{"compound": "HfZr2S6", "system": "sheet", "method": "r²SCAN", "maximum zone-centre phonon frequency ω_max of the modelled cell [cm-1]": 341.9}
{"compound": "θ-aluminium oxide (001)", "system": "thickness t = 16.3 Å", "method": "LDA", "surface energy γ [J m-2]": 1.90, "measured": "Al2O3 (phase not stated): mean surface energy 0.905 J/m² (polycrystal)"}
{"compound": "Al4GeO8 (001)", "space_group": "C2/m", "system": "thickness t = 22.9 Å", "method": "PBEsol", "electron affinity χ [eV]": 4.92}
{"compound": "Ga3P2As", "space_group": "P3m1", "system": "neutral antisite arsenic on the phosphorus sublattice (site 2 of 2), 24-atom host supercell, chemical potentials taken from the elemental phases", "method": "PET-OMat-S (machine-learned potential)", "formation energy [eV]": 0.20}
{"compound": "intermetallic PdNi2 (100)", "space_group": "Immm", "system": "thickness t = 5.3 Å", "method": "PET-OMat-S (machine-learned potential)", "surface energy γ [J m-2]": 1.99}
{"compound": "wurtzite GaN", "space_group": "P63mc", "method": "r²SCAN", "calculated energy gap [eV]": 2.11, "measured": "band gap 3.34 eV"}
{"compound": "In4NP2As (11-20)", "space_group": "R3m", "system": "thickness t = 10.2 Å", "method": "PET-OMat-S+D3(BJ) (machine-learned potential)", "surface energy γ [J m-2]": 0.60}
{"compound": "C4A3 (Ca4Al6O13)", "space_group": "I-43m", "method": "PBEsol", "a [Å]": 8.793, "measured": "a = 8.86 Å (X-ray diffraction)"}
{"compound": "Sc2GaAl3N6", "space_group": "Cm", "system": "neutral Sc vacancy (site 1 of 2), 36-atom cell, from the pure elements", "method": "PBEsol", "formation energy [eV]": 10.01}
{"compound": "intermetallic TiW3 (010)", "space_group": "Cmmm", "system": "thickness t = 9.0 Å", "method": "PET-OMAD-S (machine-learned potential)", "surface energy γ [J m-2]": 3.03}
{"compound": "Hf2Ti4C3N3", "space_group": "Cm", "system": "neutral hafnium monovacancy (next to 2 C and 4 N), 36-atom host supercell, chemical potentials taken from the elemental phases", "method": "PET-MAD-S 1.6 (machine-learned potential)", "formation energy [eV]": 5.30}
{"compound": "orthorhombic NiGe", "space_group": "Pnma", "system": "(010) surface, 6.9 Å film", "method": "LDA", "WF [eV]": 4.90}
{"compound": "intermetallic Ti2Mo5 (100)", "space_group": "C2/m", "system": "thickness t = 9.8 Å", "method": "PBEsol", "surface energy γ [J m-2]": 2.85}
{"compound": "intermetallic TaV2", "space_group": "I41/amd", "system": "hafnium-on-vanadium substitution, doped with 25% hafnium and biaxially strained by -1.5% in the (001) plane", "method": "PBE", "remark": "doubtful: the average over energy may be far from the value at the Fermi level itself, and can even change the other way", "average DOS within approximately ±0.4 eV of the Fermi level [states/eV per atom]": 1.132}
{"compound": "Al2PAs (110)", "space_group": "Pmn21", "system": "thickness t = 10.2 Å", "method": "PBEsol", "electron affinity χ [eV]": 3.93}
{"compound": "titania (TiO2)", "space_group": "P6222", "method": "PBE", "calculated energy gap [eV]": 3.28, "measured": "TiO2 (TiO2(B)): band gap 3.0 eV (n-type)"}